DFT (PBEsol) run on δ′-NbN in P63/mmc finished: elastic constant C13 = 179.7 GPa, elastic constant C33 = 667.9 GPa, elastic constant C44 = 212.1 GPa, Drude plasma energy (mean over directions) = 3.479 eV, Drude plasma energy (in the basal plane) = 3.246 eV, Drude plasma energy (along c) = 3.902 eV; vs expt.: NbN (Fm-3m): plasma energy = 9.15 eV (film, Drude-Lorentz fit to a published dielectric function), plasma energy = 8.89 eV (film, Drude-Lorentz fit to a published dielectric function), plasma energy = 10.6 eV (film, ellipsometry)
DFT (PBEsol) run on 2H-SZn, +3% isotropic strain within the (0001) plane finished: transverse speed of sound in a polycrystal = 2.858 km/s, elastic Debye temperature = 349.7 K; vs expt.: unstrained SZn (phase not stated): Debye temperature = 315 K (calorimetric, low-temperature limit); unstrained SZn (sphalerite, F-43m): transverse speed of sound = 2.56 km/s
DFT (PBEsol) run on B2 CuPd, -1% [110] uniaxial strain finished: lowest optical phonon at the zone centre (negative if imaginary) = 219.2 cm⁻¹, electron-phonon coupling constant λ = 0.115, electrons' mean free path at 300 K = 27.37 nm
DFT (PBEsol) run on gamma AlTi, at a pressure of 2 GPa finished: elastic Debye temperature = 567.0 K